Computed values

Formula & Space group & System & Functional & Atomic volume [Å³ per atom] & lab value \\
\hline
YScGaN3 & P3m1, No. 156 & - & DFT-PBEsol & 11.6 & - \\
bcc tin & - & - & PET-MAD-S 1.6 (machine-learned potential) & 26.6 & Sn (I41/amd): volume = 27.06 Å³/atom (298 K, diffraction) \\
half-Heusler LiAlSi & - & under 10 GPa pressure & rSCAN & 15.3 & LiAlSi (F-43m) at ambient pressure: volume = 17.38 Å³/atom (diffraction) \\
LaRu2P2 & I4/mmm, No. 139 & - & MACE-MPA-0 (machine-learned potential) & 17.6 & - \\
NaCl-type calcium telluride & - & under 1.5 GPa pressure & DFT-PBEsol & 30.1 & CaTe (Fm-3m) at ambient pressure: volume = 31.93 Å³/atom (diffraction) \\
D022 vanadium trialuminide & I4/mmm, No. 139 & under 6 GPa pressure & PET-MAD-S 1.6 (machine-learned potential) & 13.8 & - \\
cubic barium fluoride & - & -2% equibiaxial strain in (111) & RPBE & 20.8 & unstrained BaF2 (Fm-3m): volume = 19.86 Å³/atom (diffraction) \\
MgZnSSe & Pmm2 & +1.6% biaxial strain in the (010) plane & DFT-PBE & 23.8 & - \\